DFT results

PET-OMat-S (machine-learned potential) predicts that cubic perovskite PbSnO3 (constrained to the CaSnO3 lattice) (remark: without LO-TO splitting) has a highest-frequency Γ mode without LO–TO splitting of 700 cm⁻¹. DFT (PBE) predicts that InBN2 [P3m1] (P = 6 GPa) has an a of 3.029 Å, a cell parameter along the c axis of 5.188 Å, a density of 6.188 g cm⁻³ and an average nearest-neighbor distance of 1.698 Å. DFT (PBE) predicts that Pb5Sn5S6Te4 [Cm] (+2.4% biaxial strain in the (100) plane, other dimensions held) has an E_strain of 8.601 meV/atom and a ⟨σ∥⟩ (tension positive) of 1.739 GPa. DFT (PBE) gives AlCu [Pmmn] (+3.6% biaxial strain in the (010) plane) an a of 2.980 Å, a unit cell dimension b of 3.499 Å, a cell parameter along the c axis of 5.360 Å, a density of 5.381 g cm⁻³, an average nearest-neighbor distance of 2.583 Å and a shortest bond length from Al to its first coordination sphere of 2.583 Å. As measured, unstrained AlCu (body-centered orthorhombic) has a density of 5.13 g/cm³. DFT (PBE) gives SrTiO3 [Imma] (-2.4% biaxial strain in the (001) plane, other dimensions held) a me* of 0.62 mₑ. When SrTiO3 (Pm-3m) is measured, the electron mass is 1.8 mₑ (roughly, a density-of-states mass, at light doping, below 9 K, from the electronic specific heat, on Nb-doped single crystals). PBE+U predicts that Rb5Mn3O6 [I-42d] has a net magnetization of 1.00 Bohr magnetons per atom. B3LYP predicts that coesite (SiO2) has a calculated band gap of 7.82 eV. In experiments on SiO2 (amorphous, fused silica), the band gap is 9.0 eV (298 K). DFT (PBE) gives CoFe [P-1] a net magnetization of 2.17 Bohr magnetons per atom. When CoFe (CuZn type, Pm-3m) is measured, the saturation moment per atom is 2.35 μB (0 K, ordered state). DFT (PBEsol) gives cinnabar CdTe [P3121] (on the lattice of HgTe) an average nearest-neighbor distance of 2.801 Å and a mean Cd-site bond distance (CN = 4) of 2.833 Å. DFT (PBE) gives Hf3ZrO8 [Amm2] (-2.4% uniaxial strain along [010]) (remark: doubtful: it includes the strain energy of another functional's geometry) an E_strain of 10.13 meV/atom. optB88-vdW predicts that NbNi9Al2 [P4/mmm] (remark: doubtful) has an average DOS within approximately ±0.4 eV of the Fermi level of 0.529 states/eV per atom. DFT (PBEsol) gives Au2O3I [R-3m] (at 4 GPa) a calculated band gap of 0.00 eV. DFT (PBE) predicts that a 2D sheet of TaNbSe2S2I4 (+1.5% in-plane uniaxial strain perpendicular to the shortest lattice vector) has a VBM depth below vacuum of 5.04 eV. PBE+D3(BJ) predicts that In4PAs3 [P-4m2] has a calculated band gap of 0.00 eV. SevenNet-0 (machine-learned potential) predicts that Cr2Zr2C3Si [P3m1] has a volume per atom of 12.1 Å3/atom. SevenNet-l3i5 (machine-learned potential) predicts that NbFeSb half-Heusler has a bulk modulus K of 173 GPa. DFT (PBEsol) gives a 2D sheet of HfS2 (-1% uniaxial strain along the shortest lattice vector) an electron affinity of 5.29 eV. DFT (PBEsol) predicts that Pb11Bi [Pmm2] (uniaxial strain ε = -0.8% along [001]) has a density of 11.60 g cm⁻³. DFT (PBEsol) predicts that PbAl2TiO6 [P4/mmm] has a heat of formation of -2.31 eV/atom. PET-OMat-S (machine-learned potential) predicts that Ti2TaNi2Al11 [P4mm] has a volume per atom of 15.0 Å3/atom. PW91 predicts that RuIr [P4/mmm] ((001) biaxial strain, ε = +2.25%) has a calculated band gap of 0.00 eV. PET-OMat-S (machine-learned potential) gives ordered GaP0.25As0.75 [Amm2] ((001)-plane biaxial strain: +3%, cell clamped out of plane) (remark: without LO-TO splitting) a highest-frequency Γ mode without LO–TO splitting of 297 cm⁻¹. revPBE+D3 predicts that cubic CdS [F-43m] (uniaxial strain ε = -0.75% along [111]) has an E_strain of 0.272 meV/atom and a uniaxial stress (tension positive) of -0.475 GPa. DFT (PBEsol) predicts that clinopyroxene MgGeO3 [C2/c] has an a of 9.620 Å, a unit cell dimension b of 8.951 Å, a cell parameter along the c axis of 5.179 Å, a density of 4.396 g cm⁻³, an average nearest-neighbor distance of 1.806 Å and a β angle of the conventional unit cell of 100.8 deg. In experiments on it, a = 9.59, b = 8.923, c = 5.155 Å (high clinopyroxene, 40 K, X-ray powder diffraction, on the paper's own axes). In experiments on MgGeO3 (ilmenite, R-3), the density is 4.97 g/cm³.